K2SiAsP in Ima2 / HSE06 hybrid DFT / calculated electronic band gap: 1.84 eV
Ni2PdPtFe6 in No. 99, Cr_Fe defect (site 3 of 6), 16.7% Cr-doped / PBEsol+DMFT / largest paramagnetic-state d-shell local moment at long times: 2.435 Bohr magnetons / instantaneous d-shell moment (maximum over sites): 3.049 Bohr magnetons
RuLiO3 in No. 62 / MACE-MPA-0 (machine-learned potential) / E_f: -1.41 eV per atom
Pd2SrBaP2 in No. 164 / DFT (PBEsol) / D(E) averaged from about 0.4 eV below to about 0.4 eV above EF: 0.562 states/eV per atom
Ga5Al3N8 in R3m, O substituting for N (site 3 of 8), 4.17% O / HSE06 hybrid DFT (remark: doubtful: the moment doesn't fit the electron count, so bands are partly filled on this k-mesh) / calculated max. energy gap near EF: 2.595 eV / calculated energy gap between occupied and unoccupied states: 0.000 eV / net spin magnetic moment per cell: 0.556 Bohr magnetons / largest local magnetic moment (spin contribution): 0.039 Bohr magnetons
BiIn7Au4 in No. 215, Sb_Bi defect, 1 out of 4 / BEEF-vdW / ΔE_sub: -0.01 eV
Al4InAs4Sb in No. 160, (11-20) surface, slab thickness = 6.2 Å / SG4 / E_vac − E_CBM: 4.81 eV
Zn2HfSc in No. 225 / HSE06 hybrid DFT / D(E) averaged from about 0.2 eV below to about 0.2 eV above EF: 0.550 states/eV per atom / average electron speed at the Fermi level: 3.843 10⁵ m/s
HfY2MgO6 in No. 14, (0 1 0) surface, slab thickness = 5.7 Å / r2SCAN meta-GGA / ionization energy: 5.74 eV
Au5In3 in Cmcm, Sn substituting for In (7-fold site), 1 in 12 / DFT (PBEsol) / unit cell dimension a: 8.493 angstrom / b lattice parameter: 7.319 angstrom / lattice constant c: 10.17 angstrom / doped-site bond distance d_avg, averaged over the 7 nearest neighbours: 2.877 angstrom / ΔV/V (per-atom volumes): 0.528 %
CsPb2F5 in I4/mmm / r2SCAN meta-GGA / calculated electronic band gap: 4.17 eV
LaSF (lanthanum fluorosulfide) in No. 62, Cl_F defect, 1 out of 8 / DSH / calculated max. energy gap near EF: 4.588 eV / calculated energy gap between occupied and unoccupied states: 4.588 eV; vs expt.: undoped LaSF (P4/nmm): band gap 2.71 eV (powder, diffuse reflectance)
In2Hf6N in No. 164, (0001) surface, slab thickness = 10.2 Å / r2SCAN meta-GGA / E_surf: 1.88 J m-2
HgTeCl in No. 2, nanosheet, 1-layer slab / HSE06+D3 / ionization energy: 5.90 eV
MoNb3N4 in No. 187, V_N (q = 0) defect (next to 3 Mo and 3 Nb), 32-atom supercell / r2SCAN meta-GGA / average outward breathing displacement of the defect's nearest neighbours: -0.032 angstrom / maximum host-atom displacement: 0.087 angstrom
VAg2KO4 in No. 121, (1 0 0) surface, slab thickness = 11.6 Å / HSE06 hybrid DFT / E_surf: 0.32 J m-2
Ag6ZnGa in P4/mmm, Ge substituting for Ga, 1 in 4 / r2SCAN+SOC / D(E) averaged from about 0.4 eV below to about 0.4 eV above EF: 0.293 states/eV per atom
BiY4Te3 in No. 65, Te_Bi (q = 0) defect, 32 atoms per supercell, pure elements as reference / rMS-RPBEl (remark: doubtful: it includes the strain energy of another functional's geometry) / formation energy: -0.62 eV
Au (gold) in No. 12, (1 1 0) surface, slab thickness = 9.9 Å / vdW-DF-cx (remark: doubtful) / workfunction: 5.41 eV; vs expt.: Au (fcc, Fm-3m): work function 5.2 eV (single crystal, (110) face)
Zr3Hf2C2N3 in No. 160, B_C defect (next to 3 Hf and 3 Zr), 1 out of 8 / DFT (PBEsol) / D(E) averaged from about 0.4 eV below to about 0.4 eV above EF: 0.236 states/eV per atom
BaAl2S4 (barium thioaluminate) in No. 125, (1 0 0) surface, slab thickness = 15.3 Å / HSE06 hybrid DFT / mean nearest-neighbor separation: 2.396 angstrom / slab thickness between the outermost nuclei: 14.10 angstrom / closest atom–atom distance: 2.242 angstrom
Nb4Mo3Ru7 in P2/m, W substituting for Mo (8-fold site), 1 in 6 / HSE06 hybrid DFT / ΔE_sub: -0.26 eV
ZrRu2Sn in Fm-3m, Si substituting for Sn, 1 in 8 / HSE06 hybrid DFT / D(E) averaged from about 0.4 eV below to about 0.4 eV above EF: 0.053 states/eV per atom
Sn3Ti5 in No. 193, Pb_Ti defect (8-fold site), 1 out of 20 / r2SCAN meta-GGA / ΔE_sub: 3.23 eV
Cu2LaF6 in No. 12 / r2SCAN meta-GGA / E_f: -2.79 eV per atom
Mg2GeSe4 in No. 121, (1 0 1) surface, slab thickness = 15.7 Å / HSE06 hybrid DFT / calculated smallest direct gap: 2.967 eV; vs expt.: bulk Mg2GeSe4 (orthorhombic, Pnma): band gap 2.02 eV (single crystal)
ZrHfAsP in No. 164, V_Hf (q = 0) defect, 32-atom supercell / HSE06 hybrid DFT / D(E) averaged from about 0.4 eV below to about 0.4 eV above EF: 0.301 states/eV per atom
PtCr4Mo in No. 216 / DFT-LDA / D(E) averaged from about 0.4 eV below to about 0.4 eV above EF: 0.950 states/eV per atom
Cr3N in No. 149, He_i (q = 0) defect, 24-atom supercell, N-rich conditions / rev-vdW-DF2 (remark: doubtful: it includes the strain energy of another functional's geometry) / formation energy: 3.24 eV
CsCl-type CuGd, (1 1 0) surface, slab thickness = 7.3 Å / HSEsol / D(E) averaged from about 0.2 eV below to about 0.2 eV above EF: 0.726 states/eV per atom / spin polarization around the Fermi energy: 9.28 % / largest local magnetic moment (spin contribution): 7.439 Bohr magnetons
TaZr2Se6 in No. 148, nanosheet, 2 monolayers / rVV10 / cleavage energy Ecl: 0.45 J m-2
PuGa6 in P4/nbm, Cd substituting for Ga (5-fold site), 1 in 24 / DFT (PBEsol) (remark: not the ground state; doubtful) / net spin magnetic moment per cell: 21.87 Bohr magnetons